{"formula": "wurtzite AlSb", "xc": "HSE06", "computed bandgap energy [eV]": 1.62, "experimental value": "AlSb (zincblende, F-43m): band gap = 1.6 eV (0 K)"}
{"formula": "Rb2Li2TeSe", "sg": "Imma", "case": "+2% uniaxial strain along [001], other dimensions held", "xc": "DD-r2SCANH+SOC", "computed bandgap energy [eV]": 3.78}
{"formula": "Ni2PtSi2", "sg": "P4/mbm", "xc": "HSE06", "computed bandgap energy [eV]": 0.00}
{"formula": "tetragonal VLaO4", "sg": "I41/amd", "xc": "optB88-vdW", "computed bandgap energy [eV]": 3.08, "experimental value": "VLaO4 (monoclinic monazite, P21/c): band gap = 3.5 eV (powder)"}